Computed values

Within DFT-PBE, Au2Ta2P3Cl3 [Amm2] (on the lattice of Ag2Ta2P3Cl3) is found to have a density of states within about 0.2 eV of the Fermi level of 0.451 states/eV per atom. cubic Li3Bi (-0.75% uniaxial deformation along [111]) was studied in DFT-PBEsol, where its lattice constant a equals 6.629 Å, its density equals 5.240 g/cm³, its mean distance to the nearest neighbour equals 2.855 Å, its shortest distance from Li to its first shell of neighbours equals 2.855 Å, its longest distance from Li to its first shell of neighbours equals 2.875 Å and its mean transverse strain equals 0.007 %. Measurements on unstrained Li3Bi (DO_3, Fm-3m) find a = 6.71 Å. Measurements on unstrained Li3Bi (Fm-3m) find a density of 5.03 g/cm³ (X-ray density). CsKCl2 [R-3m] (2 GPa) was studied in PET-OMAD-S (machine-learned potential), where its bulk modulus equals 25 GPa. InBAlN3 [P3m1] was studied in BLYP, where its computed band gap equals 0.52 eV. NbVWS8 [Cm] was studied in r2SCAN+D3(BJ), where its lattice constant a equals 22.76 Å, its lattice constant b equals 4.465 Å, its lattice constant c equals 5.856 Å, its density equals 3.260 g/cm³, its mean distance to the nearest neighbour equals 2.192 Å and its β of the conventional cell equals 90.28 °. Within MACE-MPA-0+D3(BJ) (machine-learned potential), NaTaS3 [R3c] is found to have a lowest optical phonon at the zone centre (negative if imaginary) of 46.84 cm⁻¹. Within MACE-MPA-0 (machine-learned potential), monoclinic BaBiO3 [C2/m] (+1.2% equibiaxial strain in (010)) is found to have a volume of 17.4 Å³ per atom. Measurements on unstrained BaBiO3 (C2/m) find a volume of 16.42 Å³/atom (diffraction). Cs2PbZnBr6 [P4/mmm] was studied in PET-OMat-S (machine-learned potential) (remark: without LO-TO splitting), where its highest zone-center phonon equals 204 cm⁻¹. Within DFT-PBEsol, Nb3VC2N2 [Cm] is found to have a shortest distance from C to its first shell of neighbours of 2.126 Å and a longest distance from C to its first shell of neighbours of 2.307 Å. anatase-type ZrO2 was studied in DFT-PBEsol (remark: without LO-TO splitting), where its highest zone-center phonon equals 618 cm⁻¹. Experimentally, ZrO2 (monoclinic, P21/c) has a highest zone-centre phonon of 753 cm⁻¹ (powder, Raman spectroscopy). Within DFT-PBEsol, BaPbNb2O6 [P4/mmm] is found to have a volume of 13.3 Å³ per atom. YGdO3 [P3m1] (+2% uniaxial strain along [1-100]) was studied in DFT-r2SCAN, where its largest spin moment on one atom equals 6.749 μB. Within DFT (LDA), BaAg2S2 [P-3m1] is found to have a shear modulus (Hill average) of 22.21 GPa, a Young's modulus (Hill average) of 60.75 GPa, an elastic constant C11 of 117.3 GPa, an elastic constant C12 of 54.97 GPa and an elastic constant C13 of 55.33 GPa. Zn2SeTe [P2] (+2.4% equibiaxial strain in (100)) was studied in MACE-MPA-0 (machine-learned potential), where its energy relative to the unstrained cell equals 8.349 meV/atom and its mean in-plane stress, positive in tension equals 2.254 GPa. Within r2SCAN+D3(BJ), Bi2Te [P4/nmm] (0.5 GPa) is found to have a computed band gap of 0.00 eV. Within PET-OMAD-S (machine-learned potential), CuAu-I GaAlAs2 (-0.5% equibiaxial strain in (001)) is found to have an energy relative to the unstrained cell of 0.350 meV/atom and a mean in-plane stress, positive in tension of -0.493 GPa.